{"compound": "orthorhombic cadmium diphosphide", "system": "Ge_P (site 2 of 2), 1/16 substitution", "method": "PBE+D3", "calculated widest gap near the Fermi level [eV]": 1.074, "calculated gap between filled and empty levels [eV]": 0.000, "experiment": "undoped CdP2 (phase not stated): band gap 2.02 eV"}
{"compound": "orthorhombic FeCo₂NiB₂", "space_group": "#42", "system": "(110)-oriented surface, 3.6 Å thick layer", "method": "PBEsol", "mean distance to the nearest neighbour [Å]": 1.958, "distance between the film's outermost nuclei [Å]": 2.368, "shortest distance between two atoms [Å]": 1.827}
{"compound": "tetragonal ordered In₀.₅Al₀.₅P", "space_group": "#115", "system": "neutral Vac_In, vs. pure elements, 32 atoms/cell", "method": "RPBE", "remark": "doubtful: it includes the strain energy of another functional's geometry", "formation energy [eV]": 3.60}
{"compound": "trigonal Cu₂AlGaS₄", "space_group": "#164", "system": "neutral Vac_Al, vs. pure elements, 32 atoms/cell", "method": "AM05", "remark": "doubtful: it includes the strain energy of another functional's geometry", "formation energy [eV]": 5.24}
{"compound": "zincblende magnesium telluride", "method": "HSE06", "calculated smallest direct gap [eV]": 3.111, "experiment": "band gap 3.5 eV (quoted in the Experimental column of Table 1)"}
{"compound": "MgCd4Se3Te2", "space_group": "Cm", "system": "neutral Te vacancy (next to 4 Cd), 30-atom cell, from the pure elements", "method": "PBE", "remark": "doubtful: it includes the strain energy of another functional's geometry", "formation energy [eV]": 2.14}
{"compound": "orthorhombic Cd₂ZnS₂Se", "space_group": "#44", "method": "PET-OMat-S+D3(BJ) (machine-learned potential)", "volume [Å³ per atom]": 24.2}
{"compound": "Nb4C2PS", "space_group": "P-6m2", "system": "under +2.4% of biaxial strain in the (0001) plane", "method": "r2SCAN", "density of states within about 0.4 eV of the Fermi level [states/eV per atom]": 0.373}